DFT results

We ran MACE-MPA-0 (machine-learned potential) on CoMnP2V2 (No. 160) and found that its elastic tensor component C44 is 51.66 GPa.

We ran DFT-PBEsol on a two-dimensional structure of HfS2SnTe2 (in-plane uniaxial ε = -3%, ⊥ shortest lattice translation) and found that its in-plane strain perpendicular to the loading direction is 0.913 %.

We ran DFT-PBEsol on Fe3Zn (Pm-3m) and found that its mean atomic volume is 11.4 Å³ per atom.

We ran DFT-PBE on ilmenite FeO3Ti (shear strain of +2.25% between the [1-100] and [0001] directions) and found that its net spin moment is 0.80 μB/atom.

When F8InLiNi2 (No. 97) is calculated with DFT-PBE, the CBM effective mass is 5.14 m0.

When NbReSi4 (C2/m) is calculated with DFT-PBE, the length of lattice vector a is 8.559 angstrom, the lattice constant b is 3.229 angstrom, the c-axis length is 6.506 angstrom, the mass density is 7.810 g/cm3, the average nearest-neighbor distance ⟨d_NN⟩ is 2.633 angstrom and the conventional unit cell angle β is 112.2 deg.

When ScPb2TaO6 (Amm2) is calculated with DFT-PBE (remark: doubtful), the CBM effective mass is 0.36 m0.

When CaPt2 (No. 227) (cell parameters taken from CaAl2) is calculated with PET-OMat-S (machine-learned potential), the polycrystalline longitudinal sound velocity is 3.251 km/s, the transverse sound velocity v_t of the polycrystalline aggregate is 1.730 km/s and the θ_D^el is 207.1 K.

When TiMoCo3Al3 (R-3m) is calculated with MACE-MPA-0 (machine-learned potential) (remark: without LO-TO splitting), the ω_max(Γ) is 381 cm⁻¹.

We ran DFT-PBEsol on O8SnTi2Zr (No. 25) (under 6 GPa pressure) and found that its mean atomic volume is 10.2 Å³ per atom.

We ran DFT-PBE on GaIn3P2Sb2 (No. 35) (under 4 GPa pressure) and found that its mean atomic volume is 27.9 Å³ per atom.

When Ag3Mn (No. 65) is calculated with PET-OMat-S (machine-learned potential) (remark: not the ground state), the formation energy per atom is 0.17 eV atom⁻¹.

We ran SevenNet-l3i5+D3(BJ) (machine-learned potential) on H2O4S (No. 19) and found that its mean atomic volume is 10.6 Å³ per atom. Measurements on H2O4S (C2/c) find a volume of 11.15 Å³/atom (diffraction).

When Zn2SeTe (P3m1) is calculated with PW91, the mean atomic volume is 26.3 Å³ per atom.

We ran DFT (LDA) on Hg3S8Zn5 (No. 6) (+3% [010] uniaxial strain, lateral dimensions fixed) (remark: doubtful) and found that its strain energy is 5.734 meV per atom.

When cubic AlP is calculated with DFT-r2SCAN, the mean atomic volume is 20.6 Å³ per atom.

We ran DFT-PBEsol on IMg2MoN2 (No. 187) and found that its density of states within about 0.2 eV of the Fermi energy is 0.448 states/eV per atom.

We ran PBE0@PBE on Sr2ZrSnO6 (I4/m) and found that its theoretical electronic band gap is 6.79 eV.

We ran DFT-PBEsol on AsMo (No. 109) and found that its mass density is 8.918 g/cm3, its average nearest-neighbor distance ⟨d_NN⟩ is 2.535 angstrom, its length of lattice vector a is 3.326 angstrom, its c-axis length is 11.50 angstrom and its average of the 6 shortest interatomic distances from the Mo site is 2.539 angstrom.

We ran DFT (LDA) on GeNbSiTa (No. 25) (under 10 GPa pressure) and found that its theoretical electronic band gap is 0.00 eV.

We ran DFT-PBE on BGaN3Sb (No. 156) (remark: doubtful) and found that its density of states within about 0.4 eV of the Fermi energy is 0.288 states/eV per atom.

When GaNPSb (No. 6) (uniaxially strained by +0.75% along [001]) is calculated with r²SCAN+D4, the theoretical electronic band gap is 0.00 eV.

When CoCuSn2 (P-3m1) (-2.4% biaxial strain in the (11-20) plane) is calculated with DFT-PBEsol (remark: doubtful), the avg. in-plane stress (+ = tension) is -4.497 GPa.

We ran PBE0@PBE on GeO8Si3 (No. 143) (biaxial ε_∥ = -1.2%, (0001) plane) and found that its theoretical electronic band gap is 7.45 eV.

We ran DFT-PBEsol on F4KNaNi (No. 107) (biaxial ε_∥ = -2.4%, (001) plane) and found that its length of lattice vector a is 3.861 angstrom, its c-axis length is 12.56 angstrom, its mass density is 3.491 g/cm3, its average nearest-neighbor distance ⟨d_NN⟩ is 2.104 angstrom, its shortest center-to-vertex distance in the Na coordination polyhedron is 2.437 angstrom and its longest Na bond length in the first coordination shell is 2.737 angstrom.

We ran DFT (LDA) on CuPbBi2 (P4/mmm) and found that its formation energy per atom is 0.20 eV atom⁻¹.

When Mn2O7Ta2 (No. 227) ((001)-layered antiferromagnetic order) is calculated with PBEsol+U, the maximum site-projected spin moment is 4.671 Bohr magnetons and the energy referenced to the solution from a ferromagnetic initial guess is -2.48 meV per Mn atom.

We ran GLLB-SC on HfTi3O8 (Cmmm) (+3% biaxial strain in the (100) plane, other dimensions held) (remark: doubtful) and found that its CBM effective mass is 1.49 m0.

When Co9NbTaTi (No. 99) (biaxial ε_∥ = -2%, (001) plane) is calculated with PET-OMat-S (machine-learned potential), the strain energy is 8.923 meV per atom and the avg. in-plane stress (+ = tension) is -6.234 GPa.

When Pb2SSe (No. 166) is calculated with PET-MAD-S 1.6 (machine-learned potential), the mean atomic volume is 28.1 Å³ per atom.

When Co6NbW (No. 187) is calculated with DFT (LDA), the mean atomic volume is 11.1 Å³ per atom.

When Nb3CN2 (Pmmn) is calculated with PET-OMAD-S (machine-learned potential), the min. optical phonon freq. at Γ (imag. as negative) is -115.2 cm⁻¹.